First-principles data

ScTaO4 (space group Cmmm) (+1.6% (001) biaxial strain, out-of-plane dimension fixed) was studied in LDA, where its calculated Eg equals 2.36 eV.
Within rev-vdW-DF2, Ti2SSe3 (space group P3m1) is found to have an enthalpy of formation of -1.11 eV/atom.
zinc-blende AlP (space group F-43m) (ε_biax = +1.6% in the (001) plane) was studied in r2SCAN, where its CBM effective mass equals 0.34 mₑ.
Rb4P3Br3 (space group Cm) was studied in PBE, where its density equals 2.388 g/cc, its average nearest-neighbor distance ⟨dNN⟩ equals 2.925 Å, its unit cell dimension a equals 11.89 Å, its b equals 8.418 Å, its c lattice constant equals 9.892 Å and its β angle of the conventional unit cell equals 108.6 °.
TaNb2C3 (space group P-6m2) was studied in r2SCAN, where its K0 equals 287 GPa.
Within PET-OMat-S (machine-learned potential), Zn4SeS3 (space group P-43m) is found to have a K0 of 66 GPa.
NaLiO8Cl2 (space group Amm2) was studied in PBE, where its volume equals 13.7 Å³ per atom.
Within PBE, NaBiTe2 (space group R-3m) is found to have an elastic tensor component C33 of 36.38 GPa, an elastic tensor component C44 of 15.16 GPa, a Poisson's ratio (Voigt–Reuss–Hill average) of 0.261, a longitudinal wave velocity of the polycrystalline aggregate of 2.811 km/s, a speed of sound (shear waves, polycrystal) of 1.599 km/s and a Debye temperature from elastic constants of 163.9 K.
Within LDA, Ti3S4Te2 (space group P-3m1) is found to have a D(E) averaged from about 0.2 eV below to about 0.2 eV above EF of 0.435 states/eV per atom.
brucite-type H2CdO2 (uniaxial strain ∥ [0001]: -1.5%, transverse dimensions constant) was studied in MACE-MPA-0+D3(BJ) (machine-learned potential), where its minimum optical phonon frequency ω_min at the Γ point (imaginary modes negative) equals 231.7 cm⁻¹.
Within PBE, CoNiB (space group Ima2) is found to have a net magnetization of 0.20 μ_B/atom.
TaVSe5 (space group Pm) was studied in PBE, where its enthalpy of formation equals -0.44 eV/atom.
HfFe (space group P-6m2) was studied in r2SCAN+rVV10, where its net magnetization equals 0.00 μ_B/atom.
GaB2N2P (space group Imm2) was studied in PBE (remark: doubtful: it includes the strain energy of another functional's geometry), where its enthalpy of formation equals -0.69 eV/atom.
Al2WMo (space group C2/m) (ε_biax = -1% in the (001) plane) was studied in PBEsol, where its volume equals 14.8 Å³ per atom.
Within SevenNet-0 (machine-learned potential), LuInO3 (space group R-3c) is found to have a volume of 14.0 Å³ per atom.
Within PBE0, GaScB2N4 (space group Cm) is found to have a calculated Eg of 4.21 eV.
Measurements on Cu2O (Pn-3m) find a band gap of 2.06 eV (cuprite). cuprite (Cu2O) was studied in GW (G0W0 from PBEsol), where its calculated Eg equals 1.31 eV.
Experiment gives GaAl3O6 (alloy, R-3c) a band gap of 7.88 eV (film, XPS energy-loss onset). Within PW91, GaAl3O6 (space group Cm) (uniaxial strain ∥ [001]: +1.6%) is found to have a calculated Eg of 3.40 eV.
Experiment gives PbS (Fm-3m) a band gap of 0.41 eV (cubic, 298 K). Within GW (G0W0 from PBE), galena (PbS) (space group Fm-3m) is found to have a calculated Eg of 0.59 eV.
As measured, MgZn3Te4 (alloy, F-43m) has a band gap of 2.4 eV (UV-vis-NIR transmittance). MgZn3Te4 (space group P3m1) was studied in optB88-vdW, where its calculated smallest valence-to-conduction band gap at the same k-point equals 1.083 eV.
Within MACE-MPA-0 (machine-learned potential), Hg2PF (space group R3m) is found to have a volume of 24.7 Å³ per atom.
Within PBE+U, RbNa2NiO3 (space group Pmmn) is found to have an enthalpy of formation of -1.35 eV/atom.
Sn3Ge3Si2 (space group Pmm2) (+2% uniaxial strain along [010]) was studied in PBE+D3(BJ), where its strain energy equals 3.101 meV atom⁻¹ and its longitudinal stress in uniaxial tension (+) or compression (−) equals 1.823 GPa.
MgCd3S4 (space group R3m) (uniaxial strain ∥ [0001]: +2.4%, transverse dimensions constant) was studied in PBE, where its calculated smallest valence-to-conduction band gap at the same k-point equals 1.508 eV.
Hf2TiVN4 (space group P2/m) was studied in PBEsol, where its net magnetization equals 0.09 μ_B/atom.
Within PBEsol, InGaAl2N4 (space group Pm) (ε_biax = -2.4% in the (010) plane) is found to have a unit cell dimension a of 5.127 Å, a b of 3.281 Å, a c lattice constant of 5.481 Å, a density of 5.306 g/cc, an average nearest-neighbor distance ⟨dNN⟩ of 1.904 Å and a smallest first-neighbour distance of nitrogen of 1.844 Å.
Experiment gives HfFe6Ge6 (P6/mmm) a = 5.059, c = 8.046 Å (powder X-ray diffraction). Within PBE, HfFe6Ge6 (space group P6/mmm) is found to have a unit cell dimension a of 5.055 Å and a c lattice constant of 8.082 Å.
FeSe (space group Cmme) (ε_biax = +2.4% in the (001) plane) was studied in HSE06, where its highest spin moment of any atom equals 3.112 μ_B.
MoWRu4Co2 (space group P-6m2) (ε_biax = -2% in the (0001) plane) was studied in PBE, where its volume equals 13.4 Å³ per atom.
Within LDA, Ge4SSe2Te (space group Pm) is found to have a volume of 22.5 Å³ per atom.
KLaNb2O6 (space group P4/mmm) was studied in vdW-DF-cx (remark: doubtful: it includes the strain energy of another functional's geometry), where its enthalpy of formation equals -3.09 eV/atom.